Calculations on InNbO4 (space group P2/c) with HSE06 yield a lattice constant a of 4.844 Å, a lattice constant b of 5.791 Å, a lattice constant c of 5.140 Å, a density of 6.260 g/cm³, a mean distance to the nearest neighbour of 1.946 Å and a β of the conventional cell of 91.11 °. In the lab, it shows a = 4.836, b = 5.771, c = 5.144 Å (powder X-ray diffraction, on the paper's own axes).

With r²SCAN+D3(BJ), we obtain for Pb substituting for Sn (site 2 of 5) in Sn7ZnO8 (space group Amm2) (1 in 14) a calculated widest gap near the Fermi level of 0.939 eV and a calculated gap between filled and empty levels of 0.939 eV.

With PET-OMat-S (machine-learned potential), we obtain for Ni₈Ti₃Zr (space group Immm, orthorhombic) (remark: doubtful: the cell and its end members may not have kept one structure) an energy of mixing from TiNi2 and ZrNi2 in the I4/mmm structure of 11.67 meV/atom.

Calculations on the (001) facet of silver antimony sulfide (AgSbS₂) (space group P2/c, monoclinic) (5.4 Å thick film) with HSE06 yield an ionization potential of 5.74 eV.

Calculations on bromine substituting for selenium (BrSe) in Sc₂S₂Se (space group Immm, orthorhombic) (1-in-7 replacement) with SevenNet-l3i5+D3(BJ) (machine-learned potential) yield a substitution energy of -0.73 eV.

Calculations on tellurium substituting for phosphorus (TeP) (4-fold site) in MgP₂ (space group Cmce, orthorhombic) (1-in-24 replacement) with r²SCAN+SOC (remark: doubtful: it includes the strain energy of another functional's geometry) yield a substitution energy of 1.59 eV.

With r2SCAN, we obtain for SnSO (space group P2₁3, cubic) an energy of formation of -0.93 eV per atom.

With HSE06, we obtain for FeNb2O6 (space group C2/m) a calculated band gap of 3.01 eV. Experimentally, FeNb2O6 (columbite, Pbcn) has an optical gap of 2.08 eV (Fe2+ to Nb5+ charge-transfer transition).

Calculations on oxygen substituting for phosphorus (OP) (next to 4 In) in Ga₅In₂P₃Sb₄ (space group Cm, monoclinic) (1-in-9 replacement) with r²SCAN+D4 (remark: doubtful) yield a net spin moment of the cell of 0.000 μB and a largest spin moment on one atom of 0.000 μB.

With PBEsol, we obtain for AgAlSiTe4 (space group I-4) a mean electron mass of 0.41 electron masses.

With optB88-vdW, we obtain for RbCsHCl (space group R3m, rhombohedral) a calculated widest gap near the Fermi level of 3.265 eV and a calculated gap between filled and empty levels of 3.265 eV.

Calculations on AlAg₂F₅ (space group Immm, orthorhombic) with PBEsol yield a lowest optical phonon at the zone centre (negative if imaginary) of 75.10 cm⁻¹.

Calculations on Ge substituting for Al in Co3PtAl4 (space group P4/mmm) (1 in 16) with PBEsol yield a substitution energy of 1.10 eV.

With r2SCAN, we obtain for Nb₅Ta₃N₈ (space group P6̄m2, hexagonal) a lattice constant a of 2.962 Å and a lattice constant c of 22.40 Å.

With r2SCAN, we obtain for Zn₂Hg₂STe₃ (space group Cm, monoclinic) a lattice constant a of 16.19 Å, a lattice constant b of 4.370 Å and a lattice constant c of 7.528 Å.

With SevenNet-l3i5 (machine-learned potential), we obtain for Ga₄V₈B₃C (space group R3m, rhombohedral) a shear modulus (Hill average) of 43.52 GPa, a Young's modulus (Hill average) of 118.2 GPa, an elastic constant C11 of 175.1 GPa, an elastic constant C12 of 107.4 GPa, an elastic constant C13 of 116.1 GPa and an elastic constant C33 of 228.8 GPa.